Calculated properties

DFT-HSE06 predicts that a Bi-for-Zn substitution (BiZn) (site 1 of 3) in Zn5Hg2Te7 in I-4m2 (1 in 10) has a theoretical widest gap near the Fermi level of 0.842 eV and a theoretical gap between filled and empty levels of 0.000 eV. HSE12s predicts that a Se-for-O substitution (SeO) in rhombohedral barium bismuthate (1 in 18) has a theoretical widest gap near the Fermi level of 1.220 eV and a theoretical gap between filled and empty levels of 1.220 eV. DFT-r2SCAN gives a Ge-for-Sn substitution (GeSn) in tin disulfide (SnS2) in Fd-3m (1 in 16) a theoretical widest gap near the Fermi level of 1.389 eV and a theoretical gap between filled and empty levels of 1.389 eV. As measured, undoped SnS2 (P-3m1) has a band gap of 2.34 eV (indirect absorption edge at 5-300 K). HSE12s predicts that a Ni-for-Zn substitution (NiZn) in hexagonal zinc metatitanate (1 in 8) has a theoretical widest gap near the Fermi level of 5.162 eV, a theoretical gap between filled and empty levels of 5.162 eV, a net spin moment of the cell of 2 μB and a largest spin moment on one atom of 1.804 μB. As measured, undoped ZnTiO3 (R-3) has a band gap of 3.1 eV. M08-HX gives a neutral As vacancy defect (VAs) (site 3 of 4) in AlGa2PAs2 in P3m1 (48-atom cell) a theoretical widest gap near the Fermi level of 0.785 eV and a theoretical gap between filled and empty levels of 0.000 eV. DFT-HSE06 gives V substituting for Al in elpasolite Rb2NaAlF6 in Fm-3m (1 in 4) (remark: doubtful) a theoretical widest gap near the Fermi level of 3.605 eV. BEEF-vdW gives neutral antisite Ni on the Pt sublattice (NiPt) in Pt3NiCaO8 in R-3m (26-atom cell) (remark: doubtful) a theoretical widest gap near the Fermi level of 0.229 eV. DSH gives neutral antisite P on the Al sublattice (PAl) (site 2 of 2) in Al4Ga3P7 in R3 (28-atom cell) a theoretical widest gap near the Fermi level of 1.395 eV and a theoretical gap between filled and empty levels of 0.750 eV. AM05 gives a S-for-O substitution (SO) (site 4 of 4) in ZnBa2Si2O7 in C2/c (1 in 14) a theoretical widest gap near the Fermi level of 3.773 eV and a theoretical gap between filled and empty levels of 3.773 eV. DFT-r2SCAN predicts that LuBiO4 in C2/c has a theoretical widest gap near the Fermi level of 3.259 eV and a theoretical gap between filled and empty levels of 0.991 eV. GW (G₀W₀@PBE) gives Sr substituting for Ca (site 3 of 3) in CaGeO3 wollastonite in P-1 (1 in 6) a theoretical widest gap near the Fermi level of 5.835 eV and a theoretical gap between filled and empty levels of 5.835 eV. r2SCAN+D3(BJ) gives a Bi-for-Se substitution (BiSe) in Au2SeCl2 in P-1 (25% Bi) a theoretical widest gap near the Fermi level of 0.405 eV and a theoretical gap between filled and empty levels of 0.000 eV. r2SCAN+SOC predicts that Be substituting for Cu in MgCu2SiSe4 in Pmn21 (1 in 8) has a theoretical widest gap near the Fermi level of 1.235 eV and a theoretical gap between filled and empty levels of 0.000 eV. r2SCAN+rVV10 gives a neutral Se vacancy defect (VSe) in AgYBaS2Se in Cmcm (36-atom cell) a theoretical widest gap near the Fermi level of 1.382 eV and a theoretical gap between filled and empty levels of 1.382 eV. HSEsol gives manganese dicyanamide (MnC4N6) in P4_2/mnm (remark: not the ground state) a theoretical widest gap near the Fermi level of 4.468 eV, a theoretical gap between filled and empty levels of 4.468 eV, a shear modulus (Hill average) of 8.55 GPa, a Young's modulus (Hill average) of 23.55 GPa, an elastic constant C11 of 23.65 GPa and an elastic constant C12 of 21.49 GPa. DFT-HSE06 predicts that an O-for-N substitution (ON) (site 2 of 6) in Al4GaScN6 in P3m1 (1 in 24) has a theoretical widest gap near the Fermi level of 3.241 eV, a theoretical gap between filled and empty levels of 0.459 eV, a net spin moment of the cell of 1 μB and a largest spin moment on one atom of 0.166 μB.